FeVO4-IV: theory against experiment

### Bulk modulus
| source | value | notes |
|---|---|---|
| SevenNet-l3i5 (machine-learned potential) | 167.6 GPa | calculated |
| experiment | 174 GPa | high-pressure powder XRD |